First-principles data

DFT-PBEsol predicts that NiAg intermetallic (space group R-3m, #166) has a mean atomic volume of 13.6 Å3/atom. DFT (LDA) predicts that PtIn2 intermetallic (space group Fm-3m, #225) (remark: doubtful: it includes the strain energy of another functional's geometry) has a heat of formation of -0.47 eV/atom. PBE+D3(BJ) gives HfSSe (space group P-3m1, #164) (P-3m1 chemical order, 38% hetero-pairs) a mass per unit volume of 7.004 g/cc, an average nearest-neighbor distance of 2.579 Å, a unit cell dimension a of 3.659 Å and a c lattice constant of 23.68 Å. In the lab, unstrained WO3 (P21/c) shows a smallest direct gap of 3.5 eV (direct optical gap, photoelectrochemical). DFT-PBE gives monoclinic WO3 (space group P21/c, #14) (biaxial ε_∥ = +4.5%, (001) plane) a calculated direct gap E_g,dir of 1.609 eV. DFT-PBE gives Cs2Cu2TiSe4 (cesium copper titanium selenide) (space group P42/mcm, #132) (under 0.5 GPa) a calculated bandgap energy of 1.34 eV. SevenNet-0 (machine-learned potential) gives MoGe2 (molybdenum germanide) (space group Pnma, #62) (biaxial ε_∥ = -1.5%, (001) plane) an E(ε) − E(0) of 5.604 meV per atom and an average of the two in-plane principal stresses (tension taken as positive) of -3.716 GPa. DFT (r2SCAN) gives Cr6ReO12 (chromium rhenium oxide) (space group R-3, #148) a net spin moment of 1.00 μB per atom. DFT-PBEsol gives HgCdSTe (space group P3m1, #156) (uniaxial ε_[11-20] = +1.5%, ε_⊥ = 0) a lowest q = 0 optical phonon frequency ν_opt (minus sign if imaginary) of 25.89 cm^-1. GFN1-xTB (tight binding) gives hexagonal diamond Sn (space group P63/mmc) (-2% biaxial strain in the (11-20) plane) a lowest q = 0 optical phonon frequency ν_opt (minus sign if imaginary) of 13.00 cm^-1. As measured, unstrained Mn2AlB2 (Cmmm) has an ordered moment of 0.71 μB (for Mn, 1.6 K, neutron powder diffraction). DFT (LDA) gives Mn2AlB2 MAB phase (+1% strain applied along the [100] axis) an electronic density of states near the Fermi level (within about 0.2 eV) of 0.621 states/eV per atom, a spin polarization around the Fermi energy of 18.64 % and a max. atomic spin moment m_s of 0.299 Bohr magnetons. DFT-PBE gives SrIn2 intermetallic (space group P63/mmc, #194) a unit cell dimension a of 5.098 Å, a c lattice constant of 8.147 Å, a mass per unit volume of 5.745 g/cc, an average nearest-neighbor distance of 3.151 Å, a shortest In–neighbor distance in the first coordination shell of 3.036 Å and a distance from indium to the furthest atom in its first coordination sphere of 3.804 Å. DFT-PBEsol predicts that Y2Sc2GaN5 (space group R3m) has a mass per unit volume of 5.615 g/cc, an average nearest-neighbor distance of 2.274 Å, a unit cell dimension a of 3.262 Å, a c lattice constant of 39.23 Å and an average of the 6 shortest interatomic distances from the Ga site of 2.212 Å. SCAN predicts that CuPt-ordered Ga0.5Al0.5As (space group R3m, #160) (biaxial ε_∥ = +1.2%, (0001) plane) has a mean atomic volume of 23.3 Å3/atom. DFT (r2SCAN) predicts that Rb3NbO8 (rubidium niobium oxide) (space group I-42m, #121) (remark: doubtful) has a direction-averaged hole mass m_h (harmonic mean) of 4.437 mₑ. CHGNet 0.3.0 (machine-learned potential) gives La-123 (Ba2LaCu3O7) a mean atomic volume of 14.2 Å3/atom. MACE-MPA-0 (machine-learned potential) gives ordered Sc0.75Al0.25N (space group Pmmm, #47) (biaxial ε_∥ = -0.75%, (100) plane) an E(ε) − E(0) of 1.879 meV per atom and an average of the two in-plane principal stresses (tension taken as positive) of -3.755 GPa. DFT (LDA) predicts that an isolated sheet of MoTe2 (molybdenum telluride) (uniaxial ΔL/L_0 = -0.8% along the in-plane direction orthogonal to a shortest lattice vector) has an electron effective mass m* of 0.57 mₑ. As measured, HgIn2S4 (spinel, Fd-3m) has a density of 5.79 g/cm³. DFT-PBE gives HgIn2S4 (space group P-42m) a mass per unit volume of 4.904 g/cc, an average nearest-neighbor distance of 2.520 Å, a unit cell dimension a of 5.655 Å, a c lattice constant of 5.914 Å and an average of the 4 shortest interatomic distances from the In site of 2.508 Å. DFT (r2SCAN) predicts that Si2N2O (space group Cmc21) (-2% biaxial strain in the (010) plane) (remark: without LO-TO splitting) has an ω_max(Γ) of 1108 cm^-1. MACE-MPA-0 (machine-learned potential) gives Ga2AlBN4 (space group P3m1, #156) a heat of formation of -0.65 eV/atom. Experiment gives unstrained CoFe (phase not stated) a band gap of 0 eV (metallic, no gap). DFT-PBEsol predicts that CoFe intermetallic (space group Cmmm, #65) (+0.75% strain applied along the [001] axis) has a calculated bandgap energy of 0.00 eV. PBE+U predicts that K6TiCr2F18 (potassium titanium chromium fluoride) (space group P321, #150) has a max. atomic spin moment m_s of 2.000 Bohr magnetons. In experiments on SiP2O7 (AIII, monoclinic, P21/c), the density is 3.046 g/cm³ (single crystal, X-ray density, X-ray diffraction). DFT-PBEsol predicts that SiP2O7 (space group P63/m) (started as P63/m) has a unit cell dimension a of 4.739 Å, a c lattice constant of 12.05 Å, a mass per unit volume of 2.862 g/cc, an average nearest-neighbor distance of 1.550 Å and a min. NN distance for Si of 1.769 Å. GFN1-xTB (tight binding) gives Ti5S8 (titanium sulfide) (space group C2/m, #12) (remark: doubtful: it relaxed to a cell whose proportions differ from the given one's by over 8%) a mean atomic volume of 17.7 Å3/atom. DFT-PBE gives H2CdSiO4 (space group Pm, #6) a calculated bandgap energy of 2.32 eV. PET-MAD-S 1.6 (machine-learned potential) predicts that TlBiSeTe (space group R3m, #160) (biaxial ε_∥ = -2%, (0001) plane) has an E(ε) − E(0) of 3.727 meV per atom and an average of the two in-plane principal stresses (tension taken as positive) of -0.919 GPa. DFT-PBE gives Pb2TiSnO6 (space group P4/mmm) (on the lattice of Ba2TiSnO6) a calculated bandgap energy of 1.62 eV. PBE+D3(BJ) predicts that WHfSe2Te2 (space group P-6m2, #187) (+2% strain applied along the [11-20] axis) has an electronic density of states near the Fermi level (within about 0.2 eV) of 0.573 states/eV per atom, an E(ε) − E(0) of 0.418 meV per atom and an axial stress under uniaxial loading (tensile positive) of 0.352 GPa. When SrTiO3 (Pm-3m) is measured, the band gap is 3.2 eV (298 K). GW (G0W0@PBE) gives SrTiO3 (space group P4mm) a calculated bandgap energy of 3.37 eV. PET-OMat-S (machine-learned potential) predicts that Mg3MnO4 (magnesium manganese oxide) (space group C2/m, #12) (-1.5% strain applied along the [001] axis) has an E(ε) − E(0) of 1.750 meV per atom and an axial stress under uniaxial loading (tensile positive) of -3.755 GPa. HSE06@PBE gives LiAsO2 (space group P4mm, #99) a calculated bandgap energy of 2.10 eV. PET-OMat-S (machine-learned potential) gives ordered ZnS0.5Te0.5 (space group P3m1, #156) a lowest q = 0 optical phonon frequency ν_opt (minus sign if imaginary) of 42.91 cm^-1.